{"formula": "Al4CuRu", "sg": "Cmmm", "case": "-0.5% biaxial strain in the (100) plane", "xc": "r2SCAN", "lattice constant a [Å]": 4.423, "lattice constant b [Å]": 8.426, "lattice constant c [Å]": 4.441, "density [g/cm³]": 5.469, "mean distance to the nearest neighbour [Å]": 2.576, "shortest distance from Al to its first shell of neighbours [Å]": 2.563}
{"formula": "TiSi (titanium monosilicide)", "sg": "Cmmm", "xc": "PBE", "lattice constant a [Å]": 3.657, "lattice constant b [Å]": 4.189, "lattice constant c [Å]": 3.811, "density [g/cm³]": 4.320, "mean distance to the nearest neighbour [Å]": 2.641, "shortest distance from Ti to its first shell of neighbours [Å]": 2.641, "measured": "TiSi (orthorhombic, Pnma): density = 4.34 g/cm³ (printed as specific gravity)"}
{"formula": "W3MoS2Se6", "sg": "P3m1", "case": "-3% uniaxial strain along [1-100]", "xc": "PBE+D3(BJ)", "lattice constant a [Å]": 3.180, "lattice constant c [Å]": 25.32, "density [g/cm³]": 8.722, "mean distance to the nearest neighbour [Å]": 2.471, "shortest distance from W to its first shell of neighbours [Å]": 2.396, "longest distance from W to its first shell of neighbours [Å]": 2.539}
{"formula": "ordered PdNiGe0.5Si1.5", "sg": "Pm", "case": "+3% biaxial strain in the (001) plane", "xc": "PBEsol", "lattice constant a [Å]": 5.566, "lattice constant b [Å]": 3.530, "lattice constant c [Å]": 5.686, "density [g/cm³]": 7.240, "mean distance to the nearest neighbour [Å]": 2.363, "shortest distance from Ni to its first shell of neighbours [Å]": 2.362}
{"formula": "GeHfNiSi", "sg": "Pmn2_1", "case": "-2.4% biaxial strain in the (010) plane", "xc": "PBEsol", "lattice constant a [Å]": 3.786, "lattice constant b [Å]": 5.844, "lattice constant c [Å]": 5.162, "density [g/cm³]": 9.826, "mean distance to the nearest neighbour [Å]": 2.417, "shortest distance from Ni to its first shell of neighbours [Å]": 2.312}
{"formula": "MnNiP2S6", "sg": "C2", "xc": "rev-vdW-DF2", "lattice constant a [Å]": 5.884, "lattice constant b [Å]": 10.20, "lattice constant c [Å]": 6.614, "density [g/cm³]": 3.220, "mean distance to the nearest neighbour [Å]": 2.135, "β of the conventional cell [°]": 107.0}
{"formula": "alpha-quartz silica", "sg": "P3_221", "xc": "PBEsol", "lattice constant a [Å]": 4.958, "lattice constant c [Å]": 5.453, "density [g/cm³]": 2.578, "mean distance to the nearest neighbour [Å]": 1.621, "measured": "a = 4.913, c = 5.405 Å (α-quartz), density = 2.65 g/cm³ (α-quartz (low quartz))"}
{"formula": "WReO6", "sg": "P4/mmm", "case": "-0.75% biaxial strain in the (001) plane", "xc": "PBE", "lattice constant a [Å]": 5.333, "lattice constant c [Å]": 3.803, "density [g/cm³]": 7.154, "mean distance to the nearest neighbour [Å]": 1.879, "shortest distance from W to its first shell of neighbours [Å]": 1.901, "longest distance from W to its first shell of neighbours [Å]": 1.906}
{"formula": "La3NbO7", "sg": "Cmcm", "xc": "PBE", "lattice constant a [Å]": 11.19, "lattice constant b [Å]": 7.626, "lattice constant c [Å]": 7.825, "density [g/cm³]": 6.183, "mean distance to the nearest neighbour [Å]": 2.168, "shortest distance from La to its first shell of neighbours [Å]": 2.343, "measured": "a = 11.167, b = 7.629, c = 7.753 Å (diffraction, on the paper's own axes)"}
{"formula": "Al2O5Sn", "sg": "Cmcm", "xc": "PBEsol", "lattice constant a [Å]": 3.650, "lattice constant b [Å]": 9.620, "lattice constant c [Å]": 10.06, "density [g/cm³]": 4.751, "mean distance to the nearest neighbour [Å]": 1.886}
{"formula": "CNTa2", "sg": "P-6m2", "case": "+2.4% uniaxial strain along [0001]", "xc": "PBE", "lattice constant a [Å]": 2.993, "lattice constant c [Å]": 5.901, "density [g/cm³]": 14.07, "mean distance to the nearest neighbour [Å]": 2.265, "shortest distance from C to its first shell of neighbours [Å]": 2.258, "longest distance from C to its first shell of neighbours [Å]": 2.258}
{"formula": "D022 Ni3V", "sg": "I4/mmm", "case": "at 4.5 GPa", "xc": "PBEsol", "lattice constant a [Å]": 3.459, "lattice constant c [Å]": 7.067, "density [g/cm³]": 8.916, "mean distance to the nearest neighbour [Å]": 2.446, "shortest distance from Ni to its first shell of neighbours [Å]": 2.446, "longest distance from Ni to its first shell of neighbours [Å]": 2.472, "measured": "Ni3V (TiAl3 type (DO22), I4/mmm) at ambient pressure: a = 3.55 Å"}
{"formula": "CdMnSe2", "sg": "R-3m", "case": "+0.75% uniaxial strain along [0001]", "xc": "PBE", "lattice constant a [Å]": 3.931, "lattice constant c [Å]": 19.62, "density [g/cm³]": 6.172, "mean distance to the nearest neighbour [Å]": 2.763, "shortest distance from Se to its first shell of neighbours [Å]": 2.726, "longest distance from Se to its first shell of neighbours [Å]": 2.872}
{"formula": "rock-salt titanium carbide", "xc": "PBE", "lattice constant a [Å]": 4.334, "density [g/cm³]": 4.885, "mean distance to the nearest neighbour [Å]": 2.167, "measured": "a = 4.32 Å, density = 4.93 g/cm³ (fcc)"}
{"formula": "CdMg2O6Zn3", "sg": "P3m1", "xc": "PBE", "lattice constant a [Å]": 3.094, "lattice constant c [Å]": 15.27, "density [g/cm³]": 5.946, "mean distance to the nearest neighbour [Å]": 2.169}
{"formula": "ordered SnS0.4Se0.2Te0.4", "sg": "I4mm", "xc": "PBE", "lattice constant a [Å]": 4.334, "lattice constant c [Å]": 31.65, "density [g/cm³]": 5.540, "mean distance to the nearest neighbour [Å]": 2.842, "shortest distance from Te to its first shell of neighbours [Å]": 3.034, "longest distance from Te to its first shell of neighbours [Å]": 3.494}
{"formula": "ordered Ba0.5Sr0.5ZrO3", "sg": "Amm2", "xc": "PBEsol", "lattice constant a [Å]": 8.318, "lattice constant b [Å]": 5.884, "lattice constant c [Å]": 5.898, "density [g/cm³]": 5.792, "mean distance to the nearest neighbour [Å]": 2.212, "shortest distance from Sr to its first shell of neighbours [Å]": 2.704}
{"formula": "η-AuSn4", "sg": "Ccce", "xc": "PBEsol", "lattice constant a [Å]": 6.549, "lattice constant b [Å]": 11.73, "lattice constant c [Å]": 6.440, "density [g/cm³]": 9.020, "mean distance to the nearest neighbour [Å]": 2.855, "shortest distance from Sn to its first shell of neighbours [Å]": 2.855, "measured": "a = 6.547, b = 11.757, c = 6.496 Å (X-ray diffraction, on the paper's own axes); AuSn4 (η, PtSn4 type, Aea2): density = 9.2 g/cm³"}
{"formula": "O9Sb2SrV2", "sg": "Aea2", "xc": "PBE+U", "lattice constant a [Å]": 5.878, "lattice constant b [Å]": 22.41, "lattice constant c [Å]": 6.336}
{"formula": "Y2O3 (yttrium oxide)", "sg": "P-42_1c", "case": "+1.6% biaxial strain in the (110) plane", "xc": "r2SCAN", "lattice constant a [Å]": 7.786, "lattice constant c [Å]": 6.000, "density [g/cm³]": 4.125, "mean distance to the nearest neighbour [Å]": 2.172, "shortest distance from Y to its first shell of neighbours [Å]": 2.155, "longest distance from Y to its first shell of neighbours [Å]": 2.352, "measured": "unstrained Y2O3 (Ia-3): density = 5.045 g/cm³ (single crystal, 295 K)"}
{"formula": "HfTaNb2C4", "sg": "C2/m", "case": "-3% biaxial strain in the (001) plane", "xc": "PBEsol", "lattice constant a [Å]": 10.21, "lattice constant b [Å]": 3.073, "lattice constant c [Å]": 5.588, "density [g/cm³]": 11.43, "mean distance to the nearest neighbour [Å]": 2.180, "shortest distance from Nb to its first shell of neighbours [Å]": 2.170}
{"formula": "diamond-cubic Ge", "sg": "Fd-3m", "xc": "LDA", "lattice constant a [Å]": 5.626, "density [g/cm³]": 5.418, "mean distance to the nearest neighbour [Å]": 2.436, "measured": "a = 5.66 Å (298 K), density = 5.3 g/cm³"}
{"formula": "ordered Ta0.5Nb0.5C", "sg": "R-3m", "xc": "PBEsol", "lattice constant a [Å]": 3.142, "lattice constant c [Å]": 15.41, "density [g/cm³]": 11.26, "mean distance to the nearest neighbour [Å]": 2.219}
{"formula": "NNa2NbO6", "sg": "R32", "case": "at 10 GPa", "xc": "PBEsol", "lattice constant a [Å]": 5.244, "lattice constant c [Å]": 14.25, "density [g/cm³]": 3.653, "mean distance to the nearest neighbour [Å]": 1.644, "shortest distance from Na to its first shell of neighbours [Å]": 2.147, "longest distance from Na to its first shell of neighbours [Å]": 2.147}